crystal  symmetry  system  method  remark  result  lab value
rubidium sodium mercury bromide RbNaHg2Br6  R-3  (11-20) face, t_film = 10.7 Å  mTASK  -  ionization energy 7.16 eV  -
Ta3Mo  P-1  neutral Mo vacancy, 32-atom cell, Ta-rich  r2SCAN  -  energy of formation 3.56 eV  -
tetragonal lanthanum vanadate  -  Cd at the vanadium position (Cd_{V}), 1 out of 6  PBEsol  doubtful  calculated largest energy gap near the Fermi level 2.467 eV; calculated HOMO-LUMO gap 0.000 eV  undoped LaVO4 (monoclinic monazite, P21/c): band gap = 3.4 eV (powder, 300 K, diffuse reflectance)
Ta-Mo compound Ta4Mo5  I4/mmm  Hf at the Ta position (Hf_{Ta}), 1 out of 12  LDA  doubtful: it includes the strain energy of another functional's geometry  substitutional energy 0.33 eV  -
La-Zn-Pb compound La5ZnPb3  P63/mcm  -  r2SCAN+SOC  -  V/N 32.2 Å³ per atom  -
TaNbS4  P2/m  -  mBEEF  doubtful: it includes the strain energy of another functional's geometry  energy relative to the composition-weighted average of TaS2 and NbS2 in their R-3m forms -3.097 meV atom⁻¹  -
Y-Ir-Ag-In compound Y3Ir2AgIn3  P31m  Pd at the Ir position (Pd_{Ir}), 1 out of 6  PBEsol  -  D(E) averaged from about 0.4 eV below to about 0.4 eV above EF 0.589 states/eV per atom  -
KRb3Te2Br8I4  Pm  -  PET-OMAD-S+D3(BJ) (machine-learned potential)  -  formation energy from the elements -1.25 eV atom⁻¹  -